Calculated properties

compound  space group  case  method  remark  ω_max(Γ) [cm^-1]  observed
rhombohedral AgCu3OS  R3m, rhombohedral  -  PBE+U+D3  without LO-TO splitting  579  -
monoclinic Zn2Hg2SeTe3  Pm, monoclinic  -  SevenNet-0 (machine-learned potential)  without LO-TO splitting  162  -
hexagonal SnSiO4  P-6m2, hexagonal  -  rigid-ion Morse (force field)  without LO-TO splitting  1046  -
monoclinic magnesium acetylide  C2/c, monoclinic  -  r2SCAN  without LO-TO splitting  1941  -
cubic zinc telluride  F-43m, cubic  -  MS2  without LO-TO splitting  182  highest zone-centre phonon 177 cm⁻¹ (zinc blende, single crystal, 300 K, off-resonance Raman)
HgCdSeTe  R3m  -  LDA  without LO-TO splitting  169  -
marcasite-type RuSb2  Pnnm  +1.2% biaxial strain in the (001) plane  vdW-DF-C09  without LO-TO splitting  236  -
tetragonal CdHgTe2  P-4m2, tetragonal  [100] axis strained uniaxially by +1%  PET-MAD-S 1.6 (machine-learned potential)  without LO-TO splitting  143  -
L12 NbRu3  -  under biaxial strain of -2.4% in the (001) plane  CHGNet 0.3.0 (machine-learned potential)  without LO-TO splitting  134  -
cubic Pb4SeS3  Pm-3m, cubic  -  MACE-MPA-0 (machine-learned potential)  without LO-TO splitting  100  -
orthorhombic TiMo  Cmmm, orthorhombic  [010] axis strained uniaxially by -0.8%  PBE  without LO-TO splitting  229  -
trigonal AlGa3N4  P3m1, trigonal  [11-20] axis strained uniaxially by -2.25%  r2SCAN  without LO-TO splitting  786  -
cubic Sr2CrHfO6  Fm-3m, cubic  -  SevenNet-0 (machine-learned potential)  without LO-TO splitting  751  -
cubic Pb4TeSe3  Pm-3m, cubic  -3.6% strain along the [111] axis, no transverse cell relaxation  PBEsol  without LO-TO splitting  119  -
zinc blende gallium bismuthide  F-43m, cubic  -  PBE  without LO-TO splitting  169  -
trigonal Co2RuSi6  P-3m1, trigonal  -  SevenNet-0 (machine-learned potential)  without LO-TO splitting  369  -
PtCuSn2  P-3m1  -  PET-OMat-S (machine-learned potential)  without LO-TO splitting  217  -
rhombohedral AgZrS2  R3m, rhombohedral  keeping the LiZrS2 lattice  PBE  without LO-TO splitting  339  -
trigonal Nb2W2SSe7  P3m1, trigonal  -  GFN1-xTB (tight binding)  without LO-TO splitting  411  -
trigonal In4ScAlN6  P3m1, trigonal  pressurized to 20 GPa  PBEsol  without LO-TO splitting  835  -
rhombohedral Sn3SiO8  R-3, rhombohedral  -  rigid-ion Morse (force field)  without LO-TO splitting  827  -
tetragonal PZT 50/50  P4/mmm, tetragonal  -  SevenNet-0 (machine-learned potential)  without LO-TO splitting  713  -
tetragonal In3PSb2  I-4m2, tetragonal  -  PBE  without LO-TO splitting  262  -
B1 vanadium carbide  -  -  LDA  without LO-TO splitting  586  -
orthorhombic Sn3Sb  Pmmm, orthorhombic  -  PET-OMat-S (machine-learned potential)  doubtful; without LO-TO splitting  122  -
rhombohedral bismuth sulfide  R-3m, rhombohedral  -  MACE-MPA-0+D3(BJ) (machine-learned potential)  without LO-TO splitting  270  -
cubic VFeSb  -  keeping the NbFeSb lattice  r2SCAN  without LO-TO splitting  243  -
orthorhombic Ba2SrTi3O9  Amm2, orthorhombic  -  rigid-ion Morse (force field)  doubtful: this method may have relaxed the cell to another structure than the given one; without LO-TO splitting  695  -
tetragonal Ir2Pd  I4/mmm, tetragonal  [001] axis strained uniaxially by -1.5%  PET-MAD-S 1.6 (machine-learned potential)  without LO-TO splitting  196  -
tetragonal InAlP2  P-4m2, tetragonal  -  PBEsol  without LO-TO splitting  422  -
AlBN2  R3m  -  PET-OMat-S (machine-learned potential)  without LO-TO splitting  1001  -
tetragonal K2NiCl4  P4/mmm, tetragonal  -  PET-OMat-S+D3(BJ) (machine-learned potential)  without LO-TO splitting  353  -